DFT results

compound, symmetry, system, method, remark, result, lab value
Sc8SnP6, "R-3, no. 148", at 1.5 GPa, DFT-r2SCAN, -, bulk elastic modulus 66 GPa, -
KInO2, "R-3m, no. 166", fixed AgInO2 cell, DFT-HSE06, -, theoretical electronic band gap 2.2 eV, -
MgCdZn2S4, "R3m, no. 160", (0001)-plane biaxial strain: +1.5%, DFT-PBEsol, -, volume 22 Å3/atom, -
ZrTaReMoS8, Pmm2, -, r2SCAN+D3(BJ), -, ρ 5.873 g cm⁻³; mean NN distance 2.422 Å; cell parameter a 3.276 Å; b-axis lattice constant 12.22 Å; cell length c 5.727 Å; average distance from the Re site to its 6 nearest neighbors 2.396 Å, -
Mo2ReSSe5, Cm, -, LAK, -, N(E) within ~0.2 eV of EF 0.504 states/eV per atom, -
Ga4AlN2As3, "R3m, no. 160", at 5 GPa, DFT-r2SCAN, -, cell parameter a 3.607 Å; cell length c 44.99 Å; ρ 5.489 g cm⁻³; mean NN distance 2.146 Å; minimum first-shell distance around As 2.311 Å; longest As–X distance (X = first-shell neighbor) 2.407 Å, -
Cs2LiNF6, Fm-3m, at 6 GPa, WC, -, volume 13 Å3/atom, -
SOI2, "P2_1/m, no. 11", -, r2SCAN+D3(BJ), -, E_f -0.5 eV atom⁻¹, -
TiFeSi2, "Fm-3m, no. 225", -, DFT-r2SCAN, -, volume 13 Å3/atom, TiFeSi2 (Pbam): volume = 13.05 Å³/atom (diffraction)
VCo2, Immm, -, optB88-vdW, -, magnetic moment 0.4 μ_B/atom, -
FePtP6, "C2/m, no. 12", -, PET-OMat-S (machine-learned potential), -, E_f -0.5 eV atom⁻¹, -
Mn4PtPdNi2, "Cmmm, no. 65", at 10 GPa, DFT-r2SCAN, -, N(E) within ~0.2 eV of EF 0.504 states/eV per atom; spin polarisation near the Fermi level -3.16 %; largest atomic spin magnetic moment 3.589 Bohr magnetons, -
HfZrTi2Se8, -, "2D sheet, +1% in-plane uniaxial strain perpendicular to the shortest lattice vector", MS2, -, electron affinity χ 5.3 eV, -
In2GaBNP3, "P1, no. 1", (010)-plane biaxial strain: +1%, DFT-PBEsol, doubtful: the gap is so narrow that the bands may be inverted, reciprocal of the direction-averaged inverse hole effective mass 0.216 m_0, -
CaRh3Sn2, "P6/mmm, no. 191", fixed CaRh3Ge2 cell, DFT (LDA), -, theoretical electronic band gap 0.0 eV, -
Sn2PtSe6, "C2/m, no. 12", -, DFT (LDA), doubtful: it includes the strain energy of another functional's geometry, E_f -0.4 eV atom⁻¹, -